Computed values

compound  space group  method  remark  result  measured
Cs2BrClF2  Cmmm  DFT (r2SCAN)  -  high-frequency dielectric constant ε∞ 2.69; min ω_opt(Γ) 33 cm⁻¹; highest zone-centre vibrational frequency including the LO shift 399 cm⁻¹; lowest polar phonon frequency 70 cm⁻¹; static birefringence 1.98  -
LaO₆SbSn  R3  a calculation of effective masses (r2SCAN on HSE06's structure, without spin-orbit coupling)  -  effective hole mass mh* along the direction of smallest mass 2.03 m0; mh* along the heaviest direction 2.52 m0; vertical energy spacing from the valence band edge to the next band below 0.65 eV; closest approach in energy of the next band to the lowest conduction band in the vicinity of the CBM 2.82 eV; smallest separation ΔE_min to the next band for near-edge hole states 0.25 eV  -
ordered In₀.₂₅Ga₀.₂₅Al₀.₅Sb  R3m  r2SCAN+rVV10  -  ΔHf -0.21 eV/atom  -
BrF₄Rb  I4/mcm  DFT (r2SCAN)  -  electron Fröhlich coupling constant α 6.88; dimensionless Fröhlich parameter α (holes) 24.10; ⟨ħω_LO⟩ 33 meV; high-frequency dielectric constant ε∞ used in the polaron model 2.22; static dielectric constant used in the polaron calculation 5.4  -
YSF  P63/mmc  an independent-particle absorption spectrum (r2SCAN, shifted to HSE06's gap)  -  birefringence Δn at 589 nm 0.082; index of refraction at 589 nm 2.16; calculated optical absorption edge minus bandgap 0.79 eV  -
Cl₂NbO₂  P1̄  r2SCAN+D4  -  mean atomic volume 18.7 A^3/atom  -
rhombohedral BaO₃Ti  -  DFT (PBEsol)  -  mean atomic volume 12.7 A^3/atom  volume = 12.83 Å³/atom (diffraction)
Se₃Sn₂Tl₂  R3̄m  DFT (PBE)  -  volumetric mass density 6.83 g/cc; decomposition energy (negative if stable) 1 meV/atom; E_coh 3.01 eV/atom; Fermi-level density of states 0.01 per eV per atom  -
Al₆C₅Mg₃Pb₂  P3̄m1  r2SCAN+rVV10  -  plasma frequency anisotropy (ωp,max − ωp,min) 5.65 eV  -
LiAs  P212121  G0W0@r2SCAN (with r2SCAN's spin-orbit coupling added)  -  calculated direct bandgap Eg,dir (G0W0 with SOC) 1.61 eV; calculated energy of the minimum direct gap above Eg in G₀W₀ with SO coupling 0.15 eV  -
In3Si2H2S3  P21/m  r2SCAN+rVV10  or more  mh* along the heaviest direction 50 m0  -
Cl₄IK₃  P3̄m1  hybrid DFT (HSE06)  -  calculated VBM–CBM gap 3.11 eV  -